{"compound": "Pb2ScNbO6", "space_group": "P4/mmm, No. 123", "method": "HSEsol", "theoretical band gap E_g [eV]": 2.40, "lab value": "Pb2ScNbO6 (alloy, Pm-3m): band gap = 3.2 eV (optical absorption edge)"}
{"compound": "Sr2TiIrO6", "space_group": "P4/mcc", "method": "PBE+U", "theoretical band gap E_g [eV]": 0.00}
{"compound": "Cu2GaAlO4", "space_group": "P-3m1, No. 164", "system": "+3.6% equibiaxial strain in (10-10), other strain components zero", "method": "DFT-PBEsol", "theoretical band gap E_g [eV]": 0.92, "lab value": "unstrained CuAl0.5Ga0.5O2 (alloy, R-3m): band gap = 2.84 eV (optical absorption)"}
{"compound": "Co2Ni2BiAs3", "space_group": "Pmm2, No. 25", "system": "pressurized to 20 GPa", "method": "DFT-r2SCAN", "theoretical band gap E_g [eV]": 0.00}